Calculated properties

[DFT (PBEsol)] SrMn2As2 (P-3m1), in the SrMn2P2 lattice: calculated band-gap energy = 0.00 eV
[DFT (PBEsol)] Pd2NiGe2Si (P-4m2): calculated band-gap energy = 0.00 eV
[PBE0] rock salt CaS (Fm-3m), ε_biax = +0.75% in the (001) plane: calculated band-gap energy = 4.18 eV [experiment: unstrained CaS (Fm-3m): band gap 4.4 eV]
[DFT (PBE)] GeSi2O6 (C2), uniaxially strained by -1% along [001]: calculated band-gap energy = 4.90 eV
[WC] CaCdF4 (P4/mmm), on the lattice of CaMgF4: calculated band-gap energy = 4.45 eV
[PBE0] SnGe3S4 (C2/m), ε_biax = -3% in the (001) plane: calculated band-gap energy = 0.00 eV [experiment: Ge0.75Sn0.25S (Pnma): band gap 1.4 eV (nanostructure, diffuse reflectance)]
[PBE+D3(BJ)] W2Mo2S3Se5 (P3m1), ε_biax = -2% in the (0001) plane: calculated band-gap energy = 0.63 eV
[PBE+D3(BJ)] Zn5S4Se (R3m), uniaxially strained by -1.5% along [11-20]: calculated band-gap energy = 1.65 eV
[DFT (PBEsol)] IrCu3 (Cmmm), under an applied pressure of 4 GPa: calculated band-gap energy = 0.00 eV
[PBE+D3] Cs3HI2 (P4/mmm): calculated band-gap energy = 2.88 eV
[HSE06@PBE] SnGeO2 (P4/nmm), ε_biax = +0.8% in the (001) plane: calculated band-gap energy = 1.65 eV
[HSE06@PBE] alpha′-Ga2S3 (Cc): calculated band-gap energy = 2.71 eV [experiment: band gap 2.8 eV]
[r2SCAN meta-GGA] MgAuGa (P-62m), ε_biax = -1% in the (11-20) plane: calculated band-gap energy = 0.00 eV
[r2SCAN meta-GGA] Hf2TaS5Se (Cm), -1.5% biaxial strain in the (001) plane: calculated band-gap energy = 0.00 eV
[TASK] BaSe (Fm-3m), in the PbSe lattice: calculated band-gap energy = 2.76 eV [experiment: unstrained BaSe (NaCl type, Fm-3m): band gap 3.42 eV (single crystal, 2 K, indirect, X conduction band to Gamma valence band)]
[GW (G0W0 from PBE)] SnSiC2 (P-6m2): calculated band-gap energy = 0.83 eV
[DFT (PBEsol)] KRu4O8 (I4/m): calculated band-gap energy = 0.00 eV
[GW (G0W0 from PBE)] In2PAs (P-4m2): calculated band-gap energy = 0.58 eV
[HSE06@PBE] CdZnP2S6 (C2), ε_biax = +1% in the (001) plane: calculated band-gap energy = 2.92 eV
[HSE06 hybrid DFT] CuAu-ordered Ga2AsSb (P-4m2): calculated band-gap energy = 0.47 eV [experiment: GaAs0.5Sb0.5 (alloy, F-43m): band gap 0.81 eV]
[r2SCAN meta-GGA] NaSbSe2 (R-3m): calculated band-gap energy = 0.93 eV [experiment: NaSbSe2 (Fm-3m): band gap 1.3 eV (298 K, approximate)]
[DFT (PBE)] Ga3AlO6 (Cm), uniaxially strained by -1.5% along [001]: calculated band-gap energy = 2.79 eV [experiment: Al0.5Ga1.5O3 (alloy, monoclinic beta, C2/m): band gap 5.15 eV (film, XPS energy loss onset)]
[HSE06@PBE] Cs2ZrBr3I3 (R3m): calculated band-gap energy = 3.25 eV
[PBE+U] Li2GeWO6 (P4/m): calculated band-gap energy = 1.53 eV